Computed values

- Cu3VSeS3 (R3m): DFT-r2SCAN volume 20 Å³/atom
- palladium sulfide (P42/mmc), (101) facet, film 12.1 angstroms in thickness: DFT-r2SCAN surface energy 0.7 J/m2
- Mn6Fe3CoNi2 (Cm): DFT-HSE06 density of states within about 0.4 eV of the Fermi level 0.366 states/eV per atom, spin polarisation near the Fermi level -43.17 %, largest spin moment on one atom 3.626 μB
- La4LuScO9 (Cm), Cl substituting for O (site 1 of 9), 1 in 18: HSE12s computed widest gap near the Fermi level 3.845 eV, computed gap between filled and empty levels 1.345 eV, net spin moment of the cell 1 μB
- ScTiVIr2 (I-4m2): DFT-PBEsol (remark: doubtful: it relaxed to a cell whose proportions differ from the given one's by over 8%) density of states within about 0.4 eV of the Fermi level 0.814 states/eV per atom, shear modulus (Hill average) 42.24 GPa, Young's modulus (Hill average) 117.4 GPa, Poisson's ratio (Hill average) 0.390, longitudinal speed of sound in a polycrystal 4.824 km/s, transverse speed of sound in a polycrystal 2.049 km/s
- InAlGa4PAs5 (Cm): PET-OMat-S (machine-learned potential) shear modulus (Hill average) 36.51 GPa, Young's modulus (Hill average) 91.05 GPa, highest zone-centre vibration of the computed cell 394.7 cm⁻¹, energy of mixing from InAl5PAs5 and InGa5PAs5 in the Cm structure -1.405 meV/atom, Poisson's ratio (Hill average) 0.247, Vickers hardness (empirical estimate) 5.513 GPa
- CuAgGeS3 (P1): LDA+U (remark: doubtful: it includes the strain energy of another functional's geometry) energy of mixing from Cu2GeS3 and Ag2GeS3 in the Cc structure 4.226 meV/atom
- Nb8W (I4/mmm): PET-OMAD-S (machine-learned potential) energy of formation 0.0 eV/atom
- FeCoSi (Pnma): PBEsol+DMFT largest lasting moment of a d shell in the paramagnet 1.286 μB, largest instantaneous moment of a d shell 2.054 μB, mass enhancement of the quasiparticles 2.528
- AuNi3In (C2/m): DFT-r2SCAN density of states within about 0.4 eV of the Fermi level 0.974 states/eV per atom
- La4PoTe3 (Pm-3m): PET-MAD-S 1.6 (machine-learned potential) volume 34 Å³/atom
- Cs2MgI4 (I4/mmm): DFT-HSE06 elastic constant C44 3.14 GPa, Poisson's ratio (Hill average) 0.301, longitudinal speed of sound in a polycrystal 2.166 km/s, transverse speed of sound in a polycrystal 1.156 km/s, elastic Debye temperature 106.5 K
- Li4Sr3Si2N6 (C2/m), neutral native Li interstitial, supercell size: 45 atoms, reference: pure elements: DFT-PBEsol defect formation energy 1.9 eV
- delafossite ScAgO2 (R-3m), (11-20) facet, film 6.4 angstroms in thickness: DFT (LDA) (remark: doubtful: it includes the strain energy of another functional's geometry) surface energy 1.2 J/m2
- MgPb2Se3 (P-3m1), I incorporated on the Se sublattice (next to 6 Pb), 1 out of 12: DFT-HSE06 computed widest gap near the Fermi level 0.642 eV, computed gap between filled and empty levels 0.000 eV
- In4GaP4As (Imm2), (100) facet, film 4.1 angstroms in thickness: HSEsol computed band gap 2.0 eV
- Ti2NbRh3 (P4/mmm), (110) facet, film 4.1 angstroms in thickness: DFT-PBEsol density of states within about 0.2 eV of the Fermi level 1.184 states/eV per atom
- Co2Pt2Ni3 (I4/mmm): DFT-r2SCAN net moment 0.9 μB/atom
- MgCd2S3 (Cm), neutral Cd vacancy (site 2 of 4), 36-atom cell: DFT-PBEsol (remark: doubtful: the moment doesn't fit the electron count, so bands are partly filled on this k-mesh) computed widest gap near the Fermi level 1.692 eV, computed gap between filled and empty levels 0.000 eV
- pyrite palladium pernitride (Pa-3), (110) facet, film 3.4 angstroms in thickness: HSE03 (remark: doubtful: the gap is so narrow that the bands may be crossed or inverted) computed smallest direct gap 1.227 eV
- La4Ti3O12 (R-3), Mn incorporated on the Ti sublattice (site 2 of 2), 1 out of 6: HISS computed widest gap near the Fermi level 4.388 eV, computed gap between filled and empty levels 4.388 eV, net spin moment of the cell 3 μB; vs experiment: undoped La4Ti3O12 (R-3): band gap = 3.9 eV (powder, diffuse reflectance)
- ScHfCu, (100) film, about 8 Å thick, with Ni for the outermost Cu: DFT-PBEsol density of states within about 0.2 eV of the Fermi level 1.260 states/eV per atom, spin polarisation near the Fermi level 5.57 %, largest spin moment on one atom 0.204 μB
- TaMn2Ge (Fm-3m), (110) facet, film 10.4 angstroms in thickness: DFT-HSE06 work function 4.4 eV
- Ru3Ga2Al (Cmmm), (010) facet, film 12.7 angstroms in thickness: DFT-HSE06 computed band gap 0.0 eV